Simulation summary

| Compound | Symmetry | System | Method | Remark | Result | measured |
|---|---|---|---|---|---|---|
| La2CoPtO6 | P21/c, monoclinic | FM ordering | r²SCAN | - | max. atomic spin moment ms 2.566 Bohr magnetons | La2CoPtO6 (monoclinic double perovskite, P21/c): ordered moment 2.8 μB (for Co, 12 K, neutron powder diffraction) |
| Na2AuCoO4 | Pm | - | HSE06 | - | max. atomic spin moment ms 1.786 Bohr magnetons | - |
| C4H12Br4FeP | F-43m, cubic | under biaxial strain of +2% in the (001) plane | r2SCAN+D3(BJ) | - | max. atomic spin moment ms 3.863 Bohr magnetons; strain energy 0.588 meV per atom; mean in-plane stress σ∥ (positive = tensile) 0.294 GPa | - |
| wolframite-type NiMoO4 | - | uniaxially strained by -0.8% along [010] | r²SCAN | - | max. atomic spin moment ms 1.636 Bohr magnetons; strain energy 0.421 meV per atom; uniaxial stress (tension positive) -1.419 GPa | unstrained NiMoO4 (C2/m): ordered moment 1.45 μB (for Ni, 1.5 K, neutron powder diffraction) |
| ZnCrO2 | Cmmm | - | PBEsol | doubtful: the result may have an error that comes from the set-up or the analysis | max. atomic spin moment ms 3.011 Bohr magnetons | - |
| Mn2CrSnS6 | R3, rhombohedral | - | r²SCAN | - | max. atomic spin moment ms 4.195 Bohr magnetons | - |
| O'3-NaNiO2 | - | under biaxial strain of -1.5% in the (001) plane | r2SCAN+rVV10 | - | max. atomic spin moment ms 0.836 Bohr magnetons | unstrained NaNiO2 (monoclinic Jahn-Teller distorted layered structure, C2/m): ordered moment 1 μB (powder, for Ni, neutron diffraction) |
| Cu2MnSiS3Se | Cm, monoclinic | lattice parameters set to Cu2CdSiS3Se values | PBEsol+SOC | - | max. atomic spin moment ms 4.225 Bohr magnetons; highest atom-resolved orbital moment mL in absolute value 0.005 Bohr magnetons | - |
| FeMnO3 | P21/m, monoclinic | at p = 4 GPa | r²SCAN | - | max. atomic spin moment ms 3.742 Bohr magnetons | - |
| Sr3Cu2Fe2O5Se2 | I4/mmm, tetragonal | - | PBEsol+U | - | max. atomic spin moment ms 4.271 Bohr magnetons | ordered moment 3.6 μB (for Fe, 2 K, neutron powder diffraction) |
| K2MnBr4 | I4/mmm, tetragonal | lattice parameters set to Rb2MnBr4 values | DD-RSH-CAM | - | max. atomic spin moment ms 4.696 Bohr magnetons | - |
| La3CoAlS7 | P63, hexagonal | FM ordering | PBEsol | - | max. atomic spin moment ms 0.766 Bohr magnetons | - |
| Eu3HgSTe3 | R3m, rhombohedral | under biaxial strain of +2% in the (11-20) plane | HSE06 | - | max. atomic spin moment ms 6.964 Bohr magnetons | - |
| Rb2NiF4 | I4/mmm, tetragonal | ↑↑↓ | WC | - | max. atomic spin moment ms 1.691 Bohr magnetons; relative energy E_rel (ferromagnetic start = 0) 0.014 meV per Ni atom | - |
| CoPt7 | Fm-3m | - | r²SCAN | - | max. atomic spin moment ms 2.363 Bohr magnetons; orbital contribution to the magnetic moment of the most magnetic element 0.043 Bohr magnetons; isotropic Poisson ratio (VRH) 0.361; longitudinal sound speed in the polycrystalline material 4.277 km/s; transverse sound velocity vt of the polycrystalline aggregate 1.994 km/s; θD^el 271.3 K | - |
| Cr2OTeCl2 | Pmmn | at 1 GPa | HSE06 | - | max. atomic spin moment ms 3.553 Bohr magnetons | - |
| MnAl | Pm-3m, cubic | uudd state | HISS | - | max. atomic spin moment ms 3.572 Bohr magnetons | MnAl (τ, P4/mmm): ordered moment 1.94 μB (for Mn) |
| MgZnV2O6 | Amm2 | spins 120° spiral | PBEsol | - | max. atomic spin moment ms 0.998 Bohr magnetons; energy relative to the ferromagnetically initialized solution -0.770 meV per V atom | - |
| Sr2LuFeO6 | Fm-3m, cubic | under biaxial strain of -1% in the (001) plane | r²SCAN | not the ground state | max. atomic spin moment ms 2.550 Bohr magnetons; strain energy 3.118 meV per atom; mean in-plane stress σ∥ (positive = tensile) -3.667 GPa | - |
| Ba2CuSi2O7 | P-421m, tetragonal | at p = 4 GPa | r2SCAN0 | - | max. atomic spin moment ms 0.820 Bohr magnetons | - |
| CsGdS2 | R-3m, rhombohedral | - | r²SCAN | - | max. atomic spin moment ms 6.768 Bohr magnetons | - |
| RbErS2 | P63/mmc, hexagonal | - | HISS | - | max. atomic spin moment ms 2.996 Bohr magnetons | - |
| La2Ni2O5 | C2/c, monoclinic | at p = 6 GPa | HSE06 | - | max. atomic spin moment ms 1.678 Bohr magnetons | - |
| K2NaUCl6 | Fm-3m | - | CAM-B3LYP | - | max. atomic spin moment ms 2.912 Bohr magnetons | - |